Computed values

- C6H16CoN10O8 (P-1, no. 2), (001) biaxial strain, ε = +2.4%: r2SCAN+D3(BJ) volume 8.7 Å³ per atom [measured: unstrained C6H16CoN10O8 (P-1): volume = 8.76 Å³/atom (193 K, diffraction)]
- AuAl (P21/m, no. 11): PET-MAD-S 1.6 (machine-learned potential) (remark: doubtful: it relaxed to a cell whose proportions differ from the given one's by over 8%) formation energy -0.40 eV per atom [measured: AuAl (β): formation enthalpy = -77.4 kJ/mol]
- Y2ZnIn (P4/mmm, no. 123): DFT (r2SCAN) lattice constant a 3.636 Å, lattice constant c 7.410 Å, density 6.067 g/cm³, mean distance to the nearest neighbour 3.132 Å, shortest distance from In to another atom 3.249 Å
- YBiO2Se (Cmcm, no. 63), (100) biaxial strain, ε = +1.2%: DFT (r2SCAN) volume 18.3 Å³ per atom
- Mg3N2 (trimagnesium dinitride) (P63/mmc, no. 194): DFT (r2SCAN) volume 12.5 Å³ per atom
- KGaGeO4 (I-4, no. 82), -3% strain applied along the [110] axis: hybrid DFT (HSE06) calculated smallest direct gap 3.847 eV
- KBaHgSb (P-43m, no. 215): DFT (r2SCAN) calculated band gap 1.09 eV
- LaSO (Cmce, no. 64), strained +1.2% in shear between [100] and [001]: DFT (PBEsol) mean distance to the nearest neighbour 2.279 Å, shortest distance from O to its first shell of neighbours 2.365 Å, longest distance from O to its first shell of neighbours 2.403 Å
- zircon-type ytterbium orthoarsenate, ε = +3% along [001], all other strain components zero: MS0 mean electron effective mass 0.41 electron masses
- Cu2TlAlSe4 (Ama2, no. 40): MACE-MPA-0 (machine-learned potential) transverse speed of sound in a polycrystal 1.701 km/s, elastic Debye temperature 196.1 K
- CoPSe4 (C2/m): r2SCAN+rVV10 (remark: doubtful: the gap is so narrow that the bands may be inverted) mean electron effective mass 2.02 electron masses
- CdGaAsSe (R3m, no. 160): vdW-DF2 volume 29.0 Å³ per atom
- In6PSb5 (Pmm2): DFT (r2SCAN) formation energy -0.24 eV per atom
- ordered GeS0.25Se0.5Te0.25 (R3m, no. 160): r2SCAN-L volume 24.5 Å³ per atom
- Lu5Se4S (I4/mmm), -3% biaxial strain in the (001) plane: BEEF-vdW density of states within about 0.2 eV of the Fermi level 0.320 states/eV per atom
- PuMg2 (Fd-3m, no. 227): PET-OMat-S (machine-learned potential) lowest optical phonon at the zone centre (negative if imaginary) 54.44 cm⁻¹